Calculated properties

compound  space group  system  theory  calculated Eg^dir [eV]  experiment
alpha-cristobalite O2Si  P41212  -  DFT (r2SCAN)  6.067  O2Si (P42/mnm): optical gap 8.75 eV (single crystal, 290 K, optical absorption threshold)
ordered Mg0.5Zn0.5O  C2  -  DFT (PBEsol)  1.829  Mg0.5Zn0.5O (alloy, P63mc): band gap 4.5 eV (film)
GeSb2SeTe3  -  sheet  DFT (LDA)  0.759  -
PbZnO2  P4/nmm  -  DFT (PBEsol)  1.099  -
MgO2Sn  P4mm  -  DFT (LDA)  1.741  -
ordered Sn0.5Si0.5O2  C2221  +1% biaxial strain in the (001) plane  B3LYP  5.074  -
Bi2O2S  I4/mmm  on the lattice of Bi2O2Se  DFT (PBE)  1.575  -
Al4GaN6Y  Cm  -  DFT (PBEsol)  2.938  -
GeO8Ti2Zr  P2  +3% uniaxial strain along [010], other dimensions held  GLLB-SC  4.800  -
Br2Sn  Pnma  -  HSE06@PBE  3.093  band gap 3.4 eV (powder, 300 K, diffuse reflectance)
SSeSn  P-3m1  -  hybrid DFT (HSE06)  1.745  -
O2Zr  P42/nmc  at 8 GPa  GW (G0W0@PBEsol)  5.846  O2Zr (tetragonal, P42/nmc): smallest direct gap 5.87 eV (film, nanostructure, 5 nm layers in Al2O3 nanolaminate, Al2O3 absorption subtracted, optical transmission and reflection)